First-principles data

Q: What does r²SCAN give for RhPS in P213?
A: The mean atomic volume is 15.1 Å³/atom.

Q: What does r²SCAN give for Sc5SiSe4 in I4/m?
A: The mean atomic volume is 20.6 Å³/atom.

Q: What does GGA-PBEsol give for AuIn8Bi2 intermetallic in C2/m?
A: The mean atomic volume is 27.3 Å³/atom.

Task: estimate the r²SCAN result for TaCo2Ni intermetallic in I-4m2.
Answer: mean atomic volume 12.2 Å³/atom

Task: estimate the GGA-PBEsol result for Ge2SeO3 in P21.
Answer: mean atomic volume 18.1 Å³/atom

Task: estimate the r2SCAN+D3(BJ) result for LaFI2 in P63/mmc.
Answer: mean atomic volume 31.3 Å³/atom

Q: What does GGA-PBEsol give for Zr2MoSi6 (zirconium molybdenum silicide) in C222?
A: The mean atomic volume is 15.1 Å³/atom.

Task: estimate the HSE06+D3 result for Te4BiAs3Cl4 in Cm.
Answer: mean atomic volume 28.7 Å³/atom

Q: What does GGA-PBEsol give for TaNb5W4Mo4 intermetallic in Amm2?
A: The mean atomic volume is 16.3 Å³/atom.

Q: What does GGA-PBEsol give for Al5AsSb4 in Imm2?
A: The mean atomic volume is 27.8 Å³/atom.

Task: estimate the PET-OMAD-S+D3(BJ) (machine-learned potential) result for In6Al2Sb3P3As2 in Cm.
Answer: mean atomic volume 27.0 Å³/atom

Q: What does r2SCAN+rVV10 give for GeSe in P63/mmc?
A: The mean atomic volume is 22.1 Å³/atom.
Measurements on GeSe (Pnma) find a volume of 22.91 Å³/atom (diffraction).

Q: What does r2SCAN+SOC give for Sr4Bi2S (strontium bismuth sulfide) in I4/mmm?
A: The mean atomic volume is 38.0 Å³/atom.

Q: What does MACE-MPA-0 (machine-learned potential) give for Heusler DyPd2Pb?
A: The mean atomic volume is 20.6 Å³/atom.

Q: What does r2SCAN+SOC give for Lu3Sc3Al2N (lutetium scandium aluminum nitride) in Fmm2?
A: The mean atomic volume is 20.7 Å³/atom.

Q: What does PET-OMAD-S (machine-learned potential) give for Ba3Zn2Pb4 intermetallic in C2/m?
A: The mean atomic volume is 33.6 Å³/atom.

Q: What does HSE give for Fe5Pd intermetallic in P2/m?
A: The mean atomic volume is 13.0 Å³/atom.

Task: estimate the PET-OMAD-S (machine-learned potential) result for tetragonal VIr.
Answer: mean atomic volume 13.4 Å³/atom
In the lab, it shows a volume of 14.00 Å³/atom (diffraction).

Task: estimate the PET-MAD-S 1.6 (machine-learned potential) result for AuIn4Sb in R-3m.
Answer: mean atomic volume 27.0 Å³/atom

Task: estimate the r²SCAN result for RuBi2 in Pnnm.
Answer: mean atomic volume 24.1 Å³/atom

Q: What does MACE-MPA-0 (machine-learned potential) give for LaSmN2 (lanthanum samarium nitride) in P4/mmm?
A: The mean atomic volume is 17.5 Å³/atom.

Q: What does GGA-PBEsol give for HgAsP in P3m1?
A: The mean atomic volume is 23.1 Å³/atom.

Task: estimate the r2SCAN+SOC result for LaRhPdGa2 intermetallic in P4/nmm.
Answer: mean atomic volume 19.2 Å³/atom

Task: estimate the r²SCAN result for Fr4K2I5Cl in P-3m1.
Answer: mean atomic volume 52.8 Å³/atom